Simulation summary

AgAlSi2P4 (space group I-42m, no. 121) | HSE06+D3 | calculated band gap E_g: 1.4 eV
ordered Cd0.5Zn0.5SiAs2 (space group I-42m, no. 121) | HSE06 | calculated direct band gap: 0.56 eV | calculated fundamental gap including spin–orbit effects: 0.46 eV
Na2BaO (space group P4/nmm), (113) surface | r2SCAN | surface formation energy: 0.3 J/m2
Sr2OCl2 (space group Ibam, no. 72) | r2SCAN | density: 3.49 g cm⁻³ | decomposition energy (negative if stable): 32 meV per atom | E_coh: 4.71 eV atom⁻¹
W4GeSi7 (space group P4mm) | r²SCAN, from the Fermi surface | mean free-carrier plasma frequency ω_pl: 2.69 eV
BaCr2VO6 (space group Cmcm, no. 63) | r²SCAN+U | magnetization M: 0.0 μB/atom
Ba4Bi2CdZnO12 (space group R-3m) | G0W0@r²SCAN | G0W0 band narrowing at the Fermi level (r2SCAN starting point): -4 % | G0W0 occupied bandwidth (r2SCAN starting point): 5.64 eV | quasiparticle residue Z_F at the Fermi surface in G₀W₀ starting from r2SCAN: 0.54
NaCaMgAlS4 (space group Pc, no. 7) | r2SCAN | static relative permittivity: 7
Sr8Zr2Ta19Fe19Co2Sb21S8 (space group P3m1, no. 156) | r2SCAN | average volume per atom: 19 Å³ per atom
Hf2ZrTaB4 (space group Pm, no. 6) | r2SCAN | heat of formation: -0.8 eV atom⁻¹
CO2-V | HSE06 | magnetization M: 0.0 μB/atom
NaAgCu2O4 (space group P-1) | r²SCAN+U | mean free path at which the normalized cumulative κ_ph reaches 0.5 at room temperature in r²SCAN+U BTE calculations: 34.1 nm | relative weight of four-phonon processes in the scattering of heat-conducting phonons at room temperature (r2SCAN+U Boltzmann transport): 8.9 %
V2SiO4 (space group Pnma, no. 62) | r²SCAN+U | average volume per atom: 11 Å³ per atom
Al4BiSb3 (space group R3m, no. 160) | HSE06 | calculated band gap E_g: 1.4 eV
Nb6IrSi (space group P-4m2, no. 115), (113) surface plane | r2SCAN | surface formation energy: 2.5 J/m2
Al2O3 (space group Cm, no. 8) | r2SCAN (remark: without LO-TO splitting) | highest-frequency Γ mode without LO–TO splitting: 991 cm-1 [measured: Al2O3 (corundum, R-3c): highest zone-centre phonon 751 cm⁻¹ (ceramic, Raman backscattering)]
Cu12Si5O16 (space group I23) | HSE06 | calculated direct band gap: 3.45 eV | density: 3.32 g cm⁻³ | decomposition energy (negative if stable): 68 meV per atom
Cs6O (space group Fd-3m, no. 227), wavelength: 633, thickness: 10 | r2SCAN | a* value: 22 | yellowness (b*): 28 | CIE 1976 a,b chroma: 35 | α_sol (flat surface): 55 % | daylight transmittance at a film thickness of 10 nm: 94 % | spectral bandwidth of optical hyperbolicity: 0.00 eV
ordered Ba1.875Sr0.125BiAlO6 (space group R3m, no. 160) | HSE06 | calculated band gap E_g: 1.4 eV
AgAl3As2Se2 (space group P-4m2, no. 115) | r2SCAN | average volume per atom: 24 Å³ per atom
SrNb2O4 (space group Pbcm) | r²SCANh | heat of formation: -2.9 eV atom⁻¹
Na3AlNb2O6 (space group R-3m, no. 166) | HSE06 | calculated direct band gap: 2.59 eV
ordered HgW1.5Mo0.5Se3S (space group P-3m1, no. 164) | r²SCAN+rVV10 | heat of formation: -0.6 eV atom⁻¹
LaCoTeO6 (space group P312, no. 149), temperature: 300 | Boltzmann equation in r²SCAN | mean κ_lat at room temperature obtained by solving the phonon Boltzmann equation with r2SCAN force constants: 9.31 W/mK | lowest directional κ_L at room temperature (r2SCAN, phonon BTE): 7.97 W/mK | r2SCAN Boltzmann-transport lattice thermal conductivity anisotropy (highest/lowest direction) at room temperature: 1.25 | mean fractional phonon linewidth at room temperature from r²SCAN Boltzmann transport calculations: 0.83 % | wave-like tunneling fraction of the lattice thermal conductivity at room temperature from the Boltzmann transport equation with r2SCAN: 1.77 %